N12 run on Cu2SnSiO6 [Pmm2], [100]–[010] shear strain: +2.25% (remark: not the ground state) finished: net magnetization = 0.20 μ_B/atom
r²SCAN+rVV10 run on Rb2MnI4 [I4/mmm], -1.5% (001) biaxial strain finished: net magnetization = 0.00 μ_B/atom
AM05+SOC run on cubic Mn3Ga [Fm-3m] finished: net magnetization = 0.01 μ_B/atom; vs measured: Mn3Ga (cubic D0_3, Fm-3m): saturation moment per atom = 0.133 μB (film, 300 K, on V-buffered MgO, possible atomic disorder)
DFT (LDA) run on B2 RhMn finished: net magnetization = 2.01 μ_B/atom
HISS run on K2CrH5 [P4/mmm] (remark: not the ground state) finished: net magnetization = 0.38 μ_B/atom
DFT (LDA) run on Cd2MnS3 [P63mc], constrained to the Cd2ZnS3 lattice finished: net magnetization = 0.83 μ_B/atom
DFT (LDA) run on Fe2CoPd [C2/m] finished: net magnetization = 1.78 μ_B/atom
r²SCAN+SOC run on MgV2Rh3 [P4/mmm] finished: net magnetization = 0.34 μ_B/atom
hybrid DFT (HSE06) run on Na3MnH6 [R-3], ε_biax = -3.6% in the (11-20) plane, all other strains zero finished: net magnetization = 0.20 μ_B/atom
MS-B86bl run on antiperovskite Mn4N [Pm-3m] finished: net magnetization = 2.68 μ_B/atom; vs measured: saturation moment per atom = 0.22 μB
DFT (r2SCAN) run on MgCu2-type NdPt2 finished: net magnetization = 1.17 μ_B/atom; vs measured: saturation moment per atom = 0.703 μB
LDA (VWN) run on W3Fe5 [P4/mmm] finished: net magnetization = 1.13 μ_B/atom
PBEsol+SOC run on MnPdO4 [P-1] finished: net magnetization = 0.00 μ_B/atom
TM run on Nb2VAu9 [P-3m1] (remark: doubtful: a missing or small moment may come from starting with too little spin, or none) finished: net magnetization = 0.26 μ_B/atom
MS-B86bl run on Nd2Ir3Pt [R-3m] finished: net magnetization = 1.08 μ_B/atom
vdW-DF-C09 run on LiRuF6 [P312], +2% (11-20) biaxial strain finished: net magnetization = 0.38 μ_B/atom
hybrid DFT (HSE06) run on Ti3AuN [Pm-3m], +2% (001) biaxial strain finished: net magnetization = 0.26 μ_B/atom
optB88-vdW run on FeCo2Pt [P4/mmm] finished: net magnetization = 1.60 μ_B/atom
DFT (LDA) run on Co4SiGe [P4/mmm] (remark: doubtful) finished: net magnetization = 0.25 μ_B/atom
DFT (LDA) run on TbOF [P4/nmm] finished: net magnetization = 2.00 μ_B/atom
WC run on hexagonal Mn3Ge [P63/mmc] finished: net magnetization = 2.01 μ_B/atom; vs measured: Mn3Ge (D0_22, I4/mmm): saturation moment per atom = 0.23 μB (298 K, composition Mn3.4Ge)
PBEsol+SOC run on FeIr3 [I4/mmm] finished: net magnetization = 0.70 μ_B/atom
optB86b-vdW run on MnCoPtNi [Pmmm], +0.75% (001) biaxial strain finished: net magnetization = 1.11 μ_B/atom
MS1 run on FeCdSn2SbAs3 [Cm] (remark: not the ground state) finished: net magnetization = 0.48 μ_B/atom